| Crystal | Space group | Case | Theory | Remark | V/N [Å^3/atom] | lab value |
|---|---|---|---|---|---|---|
| La2W4SiGe3C2 | I4mm | uniaxial [110] strain of +1.6% | DFT-HSE06 | - | 16.8 | - |
| chalcopyrite zinc silicon arsenide | - | - | WC | - | 21.8 | - |
| GaGeSb | P-3m1 | - | optPBE-vdW | - | 28.5 | - |
| CaZnGa2Al | F222 | - | DFT-HSE06 | - | 19.5 | - |
| CuIrS2 | R-3m | - | optB88-vdW | - | 18.8 | - |
| half-Heusler HfIrAs | F-43m | - | MACE-MPA-0 (machine-learned potential) | - | 19.2 | - |
| tetragonal diplatinum silicide | - | - | MACE-MPA-0 (machine-learned potential) | doubtful | 15.6 | volume 15.49 Å³/atom (diffraction) |
| MoRh | P4/mmm | - | optPBE-vdW | - | 14.9 | - |